Computed values

At the PBE+D3(BJ) level, W4S5Se3 (space group P3m1) (-2% biaxial strain in the (0001) plane) shows a volume of 17.7 Å³ per atom. According to r²SCAN+rVV10, Al5BN6 (space group P3m1) (at 5 GPa) has a hole mass (harmonic mean over directions) of 0.832 m_e. At the DFT (PBE) level, La₂CrO₆ (space group I4̄2m, No. 121) (-1.5% equibiaxial strain in (001), other strain components zero) (remark: doubtful) shows an electron effective mass of 1.46 electron masses. At the DFT (PBE) level, ordered inverse spinel Mg₂TiO₄ ((001) plane strained biaxially by -1.5%) shows a hole mass (harmonic mean over directions) of 1.918 m_e. According to DFT (PBEsol), a nanosheet of WSeS (uniaxial strain of +2.25% parallel to the shortest primitive vector, no Poisson relaxation) has a calculated band gap of 1.51 eV. According to DFT (PBEsol), ordered AlAs₀.₅Sb₀.₅ (space group R3m, No. 160) has a formation energy of -0.24 eV per atom. At the MACE-MPA-0 (machine-learned potential) level, NaCuInS₃ (space group Imm2, No. 44) (remark: without LO-TO splitting) shows a highest zone-center phonon of 310 cm⁻¹. At the MS2 level, a nanosheet of NiO shows a work function of 4.77 eV. According to SevenNet-0 (machine-learned potential), RuPt₄ (space group I4/mmm, No. 139) ((001) plane strained biaxially by +1.5%) has an energy relative to the unstrained cell of 3.781 meV/atom and a mean in-plane stress, positive in tension of 2.535 GPa. At the PBE+D3(BJ) level, In3GaSe3S (space group P3m1) (+3% biaxial strain in the (0001) plane) shows a volume of 28.3 Å³ per atom. According to DFT (PBEsol), Zn4Ga7Al (space group Amm2) (on the lattice of Au4Ga7Al) has a density of states within about 0.4 eV of the Fermi level of 0.343 states/eV per atom. At the r2SCAN meta-GGA level, LiAuF₆ (space group R3̄, No. 148) ((0001) plane strained biaxially by +0.8%) shows a volume of 12.3 Å³ per atom. According to DFT (PBEsol), Mg₂SnTiO₆ (space group Pmm2, No. 25) has a volume of 13.1 Å³ per atom. According to revPBE, HfZrNbN3 (space group Imm2) (+2.25% biaxial strain in the (100) plane) has a density of states within about 0.2 eV of the Fermi level of 0.373 states/eV per atom, an energy relative to the unstrained cell of 18.11 meV/atom and a mean in-plane stress, positive in tension of 10.34 GPa. Experimentally, unstrained TaO2 (I41/a) has a volume of 11.31 Å³/atom (diffraction). At the r2SCAN meta-GGA level, rutile TaO₂ ((001) plane strained biaxially by +1%) shows a volume of 11.9 Å³ per atom. In the lab, Rh3Pb2Se2 (R-3m) at ambient pressure shows a melting point of 1121 K (powder, DTA peak in sealed silica ampoule). At the DFT (PBEsol) level, Rh3Pb2Se2 (space group R-3m) (at 4 GPa) shows a density of states within about 0.2 eV of the Fermi level of 0.458 states/eV per atom and a melting point of 1153 K.